First-principles data

As measured, K2Hg(CN)4 (Fd-3m) has a formation enthalpy of -32.2 kJ/mol, or -0.0303 eV/atom. Calculations on K2Hg(CN)4 [Fd-3m] with r2SCAN, corrected for spin-orbit coupling yield a formation energy per atom of 0.0 eV per atom.
Experiment gives KTaO3 (Pm-3m) an electronic permittivity of 4.3 (single crystal, infrared reflectivity). With PBE0, we obtain for KTaO3 [Pm-3m] a high-frequency dielectric constant of 4.48.
With rVV10, we obtain for tetragonal Mo2N an elastic stiffness constant C33 of 363 GPa, an elastic stiffness constant C44 of 41.2 GPa and an elastic stiffness constant C66 of 143 GPa.
Experimentally, RuAl (Pm-3m) has a formation enthalpy of -124.1 kJ/mol, or -0.6431 eV/atom (powder, direct synthesis calorimetry). With MS2, we obtain for B2 RuAl a formation energy per atom of -0.7 eV per atom.
With rVV10, we obtain for HfPtSn [F-43m] a formation energy per atom of -0.9 eV per atom.
Experimentally, TiSe2 (P-3m1) has a = 3.548, c = 5.988 Å (trigonal C6, 298 K). Calculations on 1T-TiSe2 [P-3m1] with LDA yield an a-axis length of 3.439 angstrom and a c of 5.798 angstrom.
Calculations on spinel Na2WO4 with r2SCAN yield an E_coh of 5.40 eV per atom.
When Nd3Ni13B2 (P6/mmm) is measured, the Debye temperature is 285.9 K (from data over 0.3-300 K). Calculations on Nd3Ni13B2 [P6/mmm] with revPBE+D3 yield a compressional wave velocity vp of 5.56 km s⁻¹, a speed of sound (shear) of 3.06 km s⁻¹ and a Debye temperature of 433 K.